Q: What does DFT-PBEsol give for monoclinic TaYLi4O6 [C2]?
A: The bulk elastic modulus is 106 GPa.

Task: estimate the PET-OMat-S (machine-learned potential) result for Ru2CoNiSi8 [P4mm].
Answer: bulk elastic modulus 155 GPa

Task: estimate the MACE-MPA-0 (machine-learned potential) result for monoclinic CoCdSe2 [Cm].
Answer: bulk elastic modulus 35 GPa

Q: What does MACE-MPA-0 (machine-learned potential) give for cubic Mo6SiAs [Pm-3]?
A: The bulk elastic modulus is 274 GPa.

Task: estimate the PBE+D3 result for cubic In4As3P [P-43m].
Answer: bulk elastic modulus 56 GPa

Q: What does SevenNet-0 (machine-learned potential) give for trigonal GaCoNa2O4 [P-3m1]?
A: The bulk elastic modulus is 87 GPa.

Task: estimate the DFT (LDA) result for rhombohedral ZnGeTe2 [R-3m].
Answer: bulk elastic modulus 63 GPa

Task: estimate the DFT-PBEsol result for fcc nickel.
Answer: bulk elastic modulus 231 GPa
When it is measured, the bulk modulus is 186 GPa (fcc).

Q: What does PET-OMAD-S (machine-learned potential) give for rhombohedral ZnMgGe2O6 [R3] (at the lattice parameters of MgZnSn2O6)?
A: The bulk elastic modulus is 32 GPa.

Q: What does SevenNet-l3i5 (machine-learned potential) give for WMoCoB2 [Cmmm]?
A: The bulk elastic modulus is 338 GPa.

Task: estimate the DFT (LDA) result for hexagonal ZrWS4 [P-6m2].
Answer: bulk elastic modulus 61 GPa

Task: estimate the DFT-PBEsol result for rock-salt zirconium nitride.
Answer: bulk elastic modulus 272 GPa
Experiment gives ZrN (Fm-3m) a bulk modulus of 216 GPa (single crystal, from measured single-crystal elastic constants).

Task: estimate the PET-MAD-S 1.6 (machine-learned potential) result for orthorhombic AlIn2N2As [Imm2].
Answer: bulk elastic modulus 109 GPa

Q: What does PET-MAD-S 1.6 (machine-learned potential) give for rhombohedral Pb2Si3CGe4 [R3m]?
A: The bulk elastic modulus is 62 GPa.

Q: What does MACE-MPA-0 (machine-learned potential) give for hexagonal Co6WNb [P-6m2]?
A: The bulk elastic modulus is 249 GPa.

Q: What does DFT (LDA) give for GaPSe3 [R-3]?
A: The bulk elastic modulus is 28 GPa.